Calculations on Zn5C2Te in P-62m (-2% biaxial strain in the (0001) plane) with MACE-MPA-0+D3(BJ) (machine-learned potential) yield a volume per atom of 16.1 Å³ per atom.
With PET-OMat-S (machine-learned potential), we obtain for Ge2SSe in R-3m a volume per atom of 21.4 Å³ per atom.
With PW91, we obtain for Ni in Fm-3m a volume per atom of 10.9 Å³ per atom. When it is measured, the volume is 10.94 Å³/atom (diffraction).
Calculations on LaFePtSi2 (lanthanum iron platinum silicide) in I-4m2 with DFT-PBE yield a cell length a of 4.088 Å, a c of 10.31 Å, a mass per unit volume of 8.596 g/cm3 and a mean nearest-neighbour (NN) spacing of 2.557 Å.
Calculations on Mg3HgO4 (magnesium mercury oxide) in Cmmm with DFT-PBE yield a formation energy from the elements of -1.96 eV per atom.
With GFN1-xTB (tight binding), we obtain for GeSi2 in I-4m2 (+1% biaxial strain in the (001) plane, other dimensions held) a lowest Γ-point phonon frequency excluding acoustic modes (imaginary reported as negative) of 84.75 cm^-1.
Calculations on Co3PdTe4 (cobalt palladium telluride) in P2/m (-2.4% biaxial strain in the (100) plane) with DFT-PBE (remark: doubtful) yield an average DOS within approximately ±0.2 eV of the Fermi level of 0.931 states/eV per atom, an energy difference ΔE with respect to the unstrained lattice of 12.77 meV per atom and a mean in-plane stress σ_∥ (positive = tensile) of -4.354 GPa.
With PET-OMAD-S+D3(BJ) (machine-learned potential), we obtain for InGa7Se4S4 in Cm (+2% uniaxial strain along [010]) a volume per atom of 22.4 Å³ per atom.
With DFT-r2SCAN, we obtain for MgHgS2 (magnesium mercury sulfide) in P-4m2 (on the lattice of CdHgS2) an electron band mass of 0.17 m_e.
With DFT-PBEsol, we obtain for NaVSe2 in R-3m a D(E_F) of 1.559 states/eV per atom, a mean carrier speed at the Fermi energy of 1.014 10⁵ m/s, a near-E_F spin polarization of 100 % and a largest local spin magnetic moment μ_spin of 1.815 μ_B.
With rev-vdW-DF2, we obtain for PtSnV2Se8 in P3m1 (+2% biaxial strain in the (0001) plane) an ε_zz (z normal to the (0001) plane) of -2.253 %.
Calculations on Hf3ZrS8 in C2/m with PBE+D3(BJ) (remark: doubtful) yield an electron band mass of 0.55 m_e.